Calculated properties

Formula	Symmetry	System	Functional	Remark	Result	expt.
ZrSiO	P4/nmm	-	GGA-PBE	-	cell volume per atom 13 Å3/atom	-
zinc-blende cadmium sulfide	-	+0.75% biaxial strain parallel to (111)	Stillinger-Weber (force field)	-	cell volume per atom 25 Å3/atom	unstrained CdS (F-43m): volume = 24.81 Å³/atom (diffraction)
rhombohedral C₃Ge₄Si₃	No. 160	external pressure of 3 GPa	GGA-PBEsol	-	a 3.472 angstrom; lattice parameter c 43.99 angstrom; calculated density 4.456 g/cc; mean nearest-neighbour (NN) spacing 2.054 angstrom; shortest Ge–X distance (X in the first shell) 1.935 angstrom; largest Ge–ligand distance in the first coordination shell 2.361 angstrom	-
tetragonal lead hafnate (PbHfO₃)	No. 99	-	r²SCAN	-	formation enthalpy -2.9 eV/atom	-
trigonal CdHgSSe	No. 156	-1% biaxial strain parallel to (0001)	PET-OMAD-S (machine-learned potential)	without LO-TO splitting	highest phonon wavenumber at q = 0 (without LO–TO splitting) 257 cm⁻¹	-
monoclinic AsAuP₂Se₇	No. 5	-	GGA-PBE	doubtful: it relaxed to a cell whose proportions differ from the given one's by over 8%	cell volume per atom 31 Å3/atom	-
PtPdTe2S2	P2/m	-	r2SCAN+rVV10	doubtful: it includes the strain energy of another functional's geometry	formation enthalpy -0.4 eV/atom	-
orthorhombic AlF₇Na₂Ni	No. 74	-	LDA	-	net spin moment 0.2 μB per atom	saturation moment per atom = 0.0136 μB (spontaneous moment, extrapolated to 0 K, magnetisation)
rhombohedral AlLaO₆Sc₂	No. 146	-	GGA-PBE	-	calculated density 4.772 g/cc; mean nearest-neighbour (NN) spacing 2.032 angstrom; a 5.420 angstrom; lattice parameter c 14.44 angstrom; average of the 6 shortest interatomic distances from the La site 2.554 angstrom	-
trigonal Al₂Ga₃InN₆	No. 156	+0.75% biaxial strain parallel to (0001)	GGA-PBE	-	me* 0.18 mₑ	-
rhombohedral NaNdS₂	No. 166	+1% biaxial strain parallel to (0001)	revPBE	-	maximum local spin moment 3.132 μ_B	-
Pb2TeO5	C2/c	-	GGA-PBEsol	-	a 13.01 angstrom; unit-cell parameter b 5.757 angstrom; lattice parameter c 7.557 angstrom; calculated density 8.783 g/cc; mean nearest-neighbour (NN) spacing 2.055 angstrom; conventional unit cell angle β 123.8 degrees	density = 8.806 g/cm³ (ottoite, calculated from X-ray cell)